Calculated properties

According to DFT (r2SCAN), La2NiAl [Pm-3m, no. 221] has a maximum atomic magnetic moment μ_max of 0.49 μB, a spontaneous magnetization of 0.00 T, a magnitude of the spin polarisation P at the Fermi energy of 0.0 % and a lowest energy among non-FM spin configurations, referenced to FM of -6 meV per magnetic atom.

At the DFT (r2SCAN) level, Fe2CoGe [F-43m, no. 216] shows a maximum atomic magnetic moment μ_max of 2.84 μB, a spontaneous magnetization of 1.48 T, a magnitude of the spin polarisation P at the Fermi energy of 40 % and a lowest energy among non-FM spin configurations, referenced to FM of 98 meV per magnetic atom. Measurements on it find a saturation moment per atom of 1.35 μB (polycrystal, 5 K, SQUID magnetometry at 5 T).

According to hybrid DFT (HSE06), CeHfN2 [R-3m] has a maximum atomic magnetic moment μ_max of 0.90 μB and a spontaneous magnetization of 0.00 T.

At the DFT (r2SCAN) level, L12 Fe3Ga shows a maximum atomic magnetic moment μ_max of 2.60 μB, a spontaneous magnetization of 1.75 T, a magnitude of the spin polarisation P at the Fermi energy of 48 % and a lowest energy among non-FM spin configurations, referenced to FM of 155 meV per magnetic atom. Experiment gives Fe3Ga (Fm-3m) an ordered moment of 1.5 μB (for Fe, 298 K, site A).

According to DFT (r2SCAN), CaDySi [Pnma, no. 62] (remark: 4f moments left out; the magnetic order is undecided) has a maximum atomic magnetic moment μ_max of 0.25 μB, a spontaneous magnetization of 0.14 T and a magnitude of the spin polarisation P at the Fermi energy of 95 %.

At the DFT (r2SCAN) level, Ni6SnTe2 [I4mm, no. 107] (remark: the magnetic order is undecided) shows a maximum atomic magnetic moment μ_max of 0.15 μB, a spontaneous magnetization of 0.02 T, a magnitude of the spin polarisation P at the Fermi energy of 11 % and a lowest energy among non-FM spin configurations, referenced to FM of 0.0 meV per magnetic atom.

At the DFT (r2SCAN) level, Th2RuPtSb4 [P-4m2, no. 115] (remark: the magnetic order is undecided) shows a maximum atomic magnetic moment μ_max of 0.87 μB, a spontaneous magnetization of 0.09 T, a magnitude of the spin polarisation P at the Fermi energy of 31 % and a lowest energy among non-FM spin configurations, referenced to FM of 3 meV per magnetic atom.

According to DFT (r2SCAN), NpO3 [P4/mmm, no. 123] has a maximum atomic magnetic moment μ_max of 0.92 μB, a spontaneous magnetization of 0.00 T and a lowest energy among non-FM spin configurations, referenced to FM of -11.2 meV per magnetic atom.

At the DFT (r2SCAN) level, Rb5GdO4 [I-4m2, no. 119] (remark: the magnetic order is undecided) shows a maximum atomic magnetic moment μ_max of 6.81 μB, a spontaneous magnetization of 0.30 T and a lowest energy among non-FM spin configurations, referenced to FM of 0.0 meV per magnetic atom.

At the DFT (r2SCAN) level, CoIrGa2 [Fm-3m, no. 225] shows a maximum atomic magnetic moment μ_max of 1.23 μB, a spontaneous magnetization of 0.00 T, a magnitude of the spin polarisation P at the Fermi energy of 0.0 % and a lowest energy among non-FM spin configurations, referenced to FM of -91 meV per magnetic atom.

At the DFT (r2SCAN) level, CeNiSi [I41md, no. 109] shows a maximum atomic magnetic moment μ_max of 0.53 μB, a spontaneous magnetization of 0.12 T, a magnitude of the spin polarisation P at the Fermi energy of 38 % and a lowest energy among non-FM spin configurations, referenced to FM of 6 meV per magnetic atom.

At the DFT (r2SCAN) level, Chevrel-phase LaMo6Se8 (remark: the magnetic order is undecided) shows a maximum atomic magnetic moment μ_max of 0.06 μB, a spontaneous magnetization of 0.03 T, a magnitude of the spin polarisation P at the Fermi energy of 14 % and a lowest energy among non-FM spin configurations, referenced to FM of 1 meV per magnetic atom.